Calculated properties

[HSE06 hybrid DFT] TiZn (space group P4/mmm), Ta substituting for Ti, 1 in 16: substitution energy = 0.29 eV
[DFT-LDA] trigonal CGe3Si2 (space group P3m1, trigonal), neutral Si_Ge center (next to 1 C), simulation box of 54 atoms: DOS within ~0.4 eV of E_F = 0.121 states/eV per atom
[PBEsol+DMFT] hexagonal AlC2HfNb2 (space group P6_3/mmc, hexagonal), Cr_Nb center, 8.33% Cr doping: largest local d moment surviving at long times in the paramagnet = 1.831 Bohr magnetons, instantaneous d-shell moment (maximum over sites) = 2.579 Bohr magnetons
[DFT-LDA] trigonal Ag2Cl6Hf (space group P-31m, trigonal): computed energy gap = 2.29 eV
[HSE06+D3] HgGaTeI (space group P3m1), sheet, 3 layers: computed minimum direct energy gap = 1.197 eV, harmonic average of the effective mass of holes over crystal directions = 3.492 m₀
[HSE06+D3] ε-InSe: computed largest gap near E_F = 1.228 eV, computed energy separation between the highest filled and lowest empty states = 1.228 eV [measured: band gap = 1.31 eV (4 K, near-band-edge photoluminescence peak)]
[HSE06 hybrid DFT] rhombohedral Al2As3Ga3N2 (space group R3m, rhombohedral), (11-20) slab, 7.3 Å thick film: computed minimum direct energy gap = 1.881 eV
[HSE06 hybrid DFT] monoclinic ordered Ga0.25Al0.75P0.5Sb0.5 (space group Cm, monoclinic), (0 1 0) slab, 10.3 Å thick film: electron affinity χ = 4.23 eV
[HSE06 hybrid DFT] tetragonal Mg3Ni4Sc (space group P4/mmm, tetragonal), (1 1 0) slab, 10.9 Å thick film: computed energy gap = 0.00 eV
[HSE06 hybrid DFT] orthorhombic CaH4Pt (space group Immm, orthorhombic), (1 0 0) slab, 9.6 Å thick film: computed minimum direct energy gap = 2.353 eV
[DFT-LDA] tetragonal GaSc5Te4 (space group I4/m, tetragonal), (1 1 0) slab, 12.9 Å thick film (remark: doubtful: it includes the strain energy of another functional's geometry): surface energy σ = 0.74 J/m²
[HSE06 hybrid DFT] trigonal ordered Mg0.25Cd0.5Zn0.25Se (space group P3m1, trigonal), (11-20) slab, 4.2 Å thick film: computed energy gap = 3.36 eV